Computed values

We ran DFT (PBEsol) on orthorhombic Ta5Nb5Mn2 [Pmmm] and found that its density of states N(E) averaged over approximately E_F ± 0.4 eV is 1.028 states/eV per atom. We ran DFT-LDA on trigonal Sn3Ge2Si [P3m1] (remark: doubtful: it includes the strain energy of another functional's geometry) and found that its formation energy from the elements is 0.1 eV/atom. We ran EAM (force field) on FeNi5Pd [Imm2] and found that its softest optical mode frequency at q = 0 (negative if unstable) is 67.61 cm-1. We ran AM05 on tetragonal CoFe3Ni4 [P4/mmm] and found that its density of states N(E) averaged over approximately E_F ± 0.2 eV is 0.770 states/eV per atom, its spin polarisation of the electronic states near the Fermi level is -45.57 % and its maximum local spin moment is 2.479 μB. When monoclinic BiCrCl6 [C2] is calculated with rVV10 (remark: without LO-TO splitting), the ω_max(Γ) is 306 cm-1. We ran rVV10 on triclinic C6H14N2O10 [P-1] and found that its K_0 is 22 GPa. As measured, NbO2 (low-temperature phase (distorted rutile), I41/a) has a Debye temperature of 596 K (from elastic constants). As measured, NbO2 (tetragonal, I41/a) has a transverse speed of sound of 4.069 km/s (298 K, Hill average from single-crystal constants, ultrasonic pulse). When tetragonal NbO2 [I41/amd] is calculated with HSE06 hybrid DFT, the v_t (polycrystal) is 4.290 km/s and the Debye temperature from elastic wave velocities is 628.0 K. We ran HSE06 hybrid DFT on orthorhombic MgCd5S6 [C222] (remark: doubtful: it includes the strain energy of another functional's geometry) and found that its formation energy from the elements is -0.9 eV/atom. When unstrained IrMn (P4/mmm) is measured, a = 2.726, c = 3.643 Å (diffraction). We ran DFT (PBEsol) on tetragonal IrMn [P4/mmm] (biaxially strained by +1% in the (001) plane) and found that its cell parameter a is 2.687 angstrom, its unit-cell parameter c is 3.550 angstrom, its crystallographic density D_x is 16.02 g/cm³, its average nearest-neighbor distance is 2.600 angstrom, its shortest center-to-vertex distance in the Mn coordination polyhedron is 2.600 angstrom and its largest Mn–ligand distance in the first coordination shell is 2.687 angstrom. We ran PET-MAD-S 1.6 (machine-learned potential) on Nb3B2 [P4/mbm] and found that its average volume per atom is 13 Å3/atom. When tetragonal Mg3Au4Ga [P4/mmm] is calculated with r2SCAN meta-GGA, the density of states N(E) averaged over approximately E_F ± 0.2 eV is 0.268 states/eV per atom. We ran PET-OMAD-S (machine-learned potential) on trigonal Zn3Sb2 [P-3m1] and found that its relative total energy (C2/m phase taken as zero) is 18.75 meV/atom. When tetragonal Mg2SSe [P4/mmm] is calculated with HSE06@PBE, the calculated band gap E_g is 3.1 eV. When hexagonal YRu3AlSn [P63/mmc] is calculated with v2-sregTM, the density of states N(E) averaged over approximately E_F ± 0.4 eV is 1.108 states/eV per atom. When rhombohedral In4Al3N7 [R3m] is calculated with CAM-B3LYP+SOC, the calculated smallest direct gap is 5.436 eV. When cubic Mn7Ru [Im-3m] is calculated with HSE06 hybrid DFT (remark: doubtful), the formation energy from the elements is 0.2 eV/atom. We ran HSE06 hybrid DFT on tetragonal FePd2Cu [I4/mmm] (↑↓↑↓ spin order) and found that its calculated band gap E_g is 0.0 eV. We ran DFT (PBEsol) on monoclinic BaSrLaTaO6 [Cm] (-1.5% [001] uniaxial strain) and found that its calculated smallest direct gap is 3.871 eV. When orthorhombic Ba3ZrTi2O9 [Pmm2] is calculated with r2SCAN meta-GGA, the cell parameter a is 4.077 angstrom, the b lattice parameter is 12.10 angstrom, the unit-cell parameter c is 4.159 angstrom, the crystallographic density D_x is 6.012 g/cm³, the average nearest-neighbor distance is 2.124 angstrom and the shortest center-to-vertex distance in the O coordination polyhedron is 1.830 angstrom. We ran DFT-LDA on triclinic C8H9N3O2Se2 [P-1] and found that its average volume per atom is 10 Å3/atom. When Ti5Ni3Pd3Al [Imm2] is calculated with r2SCAN meta-GGA, the cell parameter a is 4.149 angstrom, the b lattice parameter is 12.20 angstrom, the unit-cell parameter c is 6.751 angstrom, the crystallographic density D_x is 7.400 g/cm³, the average nearest-neighbor distance is 2.580 angstrom and the shortest center-to-vertex distance in the Al coordination polyhedron is 2.527 angstrom. When tetragonal VCu8 [I4/mmm] is calculated with rSCAN, the calculated band gap E_g is 0.0 eV. We ran r2SCAN meta-GGA on monoclinic In3Al2PSb4 [C2] (+3% equibiaxial strain in (001), other strain components zero) (remark: doubtful: two programs disagree under PBEsol) and found that its strain energy per atom is 19.96 meV/atom. When Mg3Al3Si2TaO14 [P321] is calculated with MACE-MPA-0 (machine-learned potential) (remark: without LO-TO splitting), the ω_max(Γ) is 983 cm-1. When tetragonal Ti4NiRh [P4/mmm] (biaxially strained by -3% in the (001) plane) is calculated with r2SCAN meta-GGA, the strain energy per atom is 21.44 meV/atom and the direction-averaged in-plane stress σ_ip (positive for tension) is -6.880 GPa. We ran DFT (PBEsol) on monoclinic ZrNb2VN4 [P2/m] (AFM, alternating (100) planes) and found that its net spin moment is 0.0 μB per atom. We ran r2SCAN meta-GGA on trigonal CdHg3Zn4Te8 [P3m1] and found that its m_e* is 0.05 m0. When rhombohedral PtPd3Ga4 [R3] is calculated with SevenNet-l3i5 (machine-learned potential), the K_0 is 127 GPa. We ran DFT (PBEsol) on Ba2CoAgN [P4/mmm] and found that its density of states N(E) averaged over approximately E_F ± 0.2 eV is 0.461 states/eV per atom. In the lab, LaS (Fm-3m) shows a bulk modulus of 89 GPa (powder, synchrotron X-ray diffraction in a diamond anvil cell). We ran DFT-LDA on rock-salt LaS and found that its K_0 is 96 GPa. In the lab, Cu2CdSnS4 (I-42m) shows a band gap of 1.38 eV. When monoclinic Cu2CdSnS4 [C2] is calculated with DFT (PBEsol), the calculated band gap E_g is 0.0 eV. When orthorhombic Nb2Cr2CN2 [Imm2] is calculated with WC, the net spin moment is 0.5 μB per atom.